* Al2TeO6 (No. 150): r²SCAN bulk modulus 212 GPa
* ordered Mg0.25Cd0.75O (No. 31): r²SCAN formation energy per atom -1.6 eV per atom
* BaMnO2 (No. 152), (11-21)-oriented surface: r²SCAN surface energy γ 0.9 J/m²
* CeTh7O16 (No. 12): r²SCAN high-frequency dielectric constant 4.82, lowest zone-center optical phonon frequency 72 cm-1, highest Γ-point phonon frequency including LO–TO splitting 590 cm-1
* FeCoP2 (No. 11), (10-1)-oriented surface, no spin: r²SCAN surface energy γ 1.8 J/m²
* AcTiO3 (No. 221): r²SCAN mean atomic volume 13 Å³ per atom
* Mg8Zn3GaSe12 (Cm): r²SCAN, without spin-orbit coupling, at 300 K m*_DOS,e 0.48 mₑ, density of states effective mass of holes m_dh 2.90 mₑ
* MgZr3C2N2 (No. 166): r²SCAN calculated bandgap energy 0.0 eV
* Bi2CdO4 (No. 139): HSE06 electron Fermi-surface complexity factor calculated with the HSE06 hybrid functional 1.2, minimum eigenvalue of the electron effective mass tensor at the HSE06 level 0.24 mₑ, m_e* (HSE06, heaviest direction) 0.90 mₑ, smallest HSE06-calculated vertical energy difference between the electron band and the next band near the CB edge 2.72 eV, assured N_v*K* for electrons (HSE06) 1.2, assured electron density-of-states effective mass (HSE06) 0.36 mₑ
* spinel tritin tetranitride (No. 227): r²SCAN+rVV10 theoretical density 7.47 g/cm^3, atomization energy per atom 4.24 eV per atom [expt.: density = 7.42 g/cm³ (γ, spinel)]
* Sr8Hf3Ge5O24 (No. 83): r²SCAN theoretical density 6.86 g/cm^3, atomization energy per atom 5.94 eV per atom
* Rb2AlBO4 (No. 216): r²SCAN calculated bandgap energy 5.6 eV
* Y3Hf4N8 (No. 166): r²SCAN theoretical density 9.35 g/cm^3, atomization energy per atom 6.95 eV per atom, N(E_F) 0.127 per eV per atom
* LiGdSi2N4 (No. 82): HSE06 (remark: the magnetic order is undecided) largest site-resolved magnetic moment 6.90 μ_B, μ_0M 0.92 T, magnetic energy difference ΔE = E_other − E_FM (lowest-energy other order) 0.0 meV per magnetic atom
* K3BiSe3 (No. 198): r²SCAN+rVV10 elastic shear modulus 10 GPa, modulus of elasticity 25 GPa
* half-Heusler MnIrSb: r²SCAN (remark: the magnetic order is undecided) largest site-resolved magnetic moment 3.81 μ_B, μ_0M 0.70 T, absolute DOS spin polarization at E_F 17 %, magnetic energy difference ΔE = E_other − E_FM (lowest-energy other order) 0.0 meV per magnetic atom [expt.: saturation moment per atom = 1.27 μB (C1_b half-Heusler)]
* Ag3TaO4 (No. 91): r²SCAN theoretical density 8.39 g/cm^3, energy relative to competing phases 50 meV/atom, atomization energy per atom 4.89 eV per atom
* YIn2Te4 (R-3m): r²SCAN+rVV10 theoretical density 5.49 g/cm^3, energy relative to competing phases 92 meV/atom, atomization energy per atom 3.59 eV per atom, N(E_F) 0.48 per eV per atom
* IrPd11Au4Sn10Sb6 (No. 164): LDA mean atomic volume 20 Å³ per atom
* copper diphosphide (No. 14): r²SCAN+rVV10 formation energy per atom -0.2 eV per atom [expt.: formation enthalpy = -29 kcal/mol, or -0.419 eV/atom (298 K)]
* Pb2Hf2Ge11O30 (No. 12): HSE06 calculated bandgap energy 2.7 eV
* Ba2Pt (No. 62), (101)-oriented surface: r²SCAN work function φ 2.4 eV
* BaRu2P2 (No. 139), (001)-oriented surface: r²SCAN surface energy γ 0.8 J/m²
* MgZnAs2 (P212121): r²SCAN+rVV10 net magnetic moment μ 0.0 Bohr magnetons per atom
* Bi2O5 (No. 15): r²SCAN calculated bandgap energy 0.0 eV
* VWC2 (No. 194): r²SCAN mean atomic volume 10 Å³ per atom
* disodium metasilicate (No. 36), hydrogen interstitial defect (H_i): the study of a defect (r²SCAN, against HSE06's band edges) ΔE_f of the defect at midgap under optimal growth conditions for its formation 1.43 eV
* CaPtO3 (R-3), no spin: r²SCAN mean atomic volume 13 Å³ per atom [expt.: CaPtO3 (Cmcm): volume = 11.40 Å³/atom (diffraction)]
* Hf3Cd4B4 (No. 164): r²SCAN formation energy per atom -0.6 eV per atom
* MgSiTe3 (No. 2), (001)-oriented surface: r²SCAN+rVV10 work function φ 5.9 eV
* Hf26N35 (No. 12), (100)-oriented surface: r²SCAN surface energy γ 1.3 J/m²
* MgAg2 (P-3m1), no spin: r²SCAN formation energy per atom -0.1 eV per atom